B2NP in P-4m2, -0.5% biaxial strain in the (001) plane
functional: GGA-PBEsol
atomic volume: 8 Å³ per atom

Be2SeS in P-4m2
functional: GGA-PBEsol
atomic volume: 16 Å³ per atom

rutile-type RuO₂, +3% biaxial strain in the (001) plane
functional: r²SCAN
atomic volume: 11 Å³ per atom
expt.: unstrained RuO2 (P42/mnm): volume 10.46 Å³/atom (diffraction)

AlAg in P4/mmm
functional: GGA-PBEsol
atomic volume: 16 Å³ per atom
expt.: AlAg (R-3m): volume 17.18 Å³/atom (diffraction)

WPtSi in F-43m
functional: PET-OMat-S (machine-learned potential)
atomic volume: 17 Å³ per atom

CdHgS2 in P3m1
functional: GGA-PBEsol
atomic volume: 25 Å³ per atom

AlBAs₂ in R3m, at 5 GPa
functional: PBE+D3(BJ)
atomic volume: 17 Å³ per atom

alpha-Pt₂Si, at 2.5 GPa
functional: GGA-PBEsol
atomic volume: 15 Å³ per atom
expt.: Pt2Si (I4/mmm) at ambient pressure: volume 15.49 Å³/atom (diffraction)

3C-SiC in F-43m, -1% uniaxial strain along [001]
functional: GGA-PBE
atomic volume: 10 Å³ per atom
expt.: unstrained SiC (F-43m): volume 10.35 Å³/atom (diffraction)

BaAg₂As₂ in I4/mmm
functional: GGA-PBEsol
atomic volume: 23 Å³ per atom
expt.: volume 23.02 Å³/atom (295 K, diffraction)

Al2BP3 in I-4m2, -0.5% uniaxial strain along [100]
functional: GGA-PBEsol
atomic volume: 17 Å³ per atom

rhombohedral GeTe
functional: GGA-PBE
atomic volume: 29 Å³ per atom
expt.: GeTe (Fm-3m): volume 26.81 Å³/atom (diffraction)

Cd2ZnSe3 in I-4m2
functional: PET-OMAD-S+D3(BJ) (machine-learned potential)
atomic volume: 25 Å³ per atom

LiBGeO4 in I-4, at 1.5 GPa
functional: PET-OMAD-S (machine-learned potential)
atomic volume: 10 Å³ per atom
expt.: LiBGeO4 (I-4) at ambient pressure: volume 9.99 Å³/atom (diffraction)

Li3Sb in Fm-3m, +1.6% biaxial strain in the (001) plane
functional: MS2
atomic volume: 17 Å³ per atom
expt.: unstrained Li3Sb (Fm-3m): volume 17.64 Å³/atom (diffraction)

Mo₃Ag in Pm-3n
functional: GGA-PBEsol
atomic volume: 15 Å³ per atom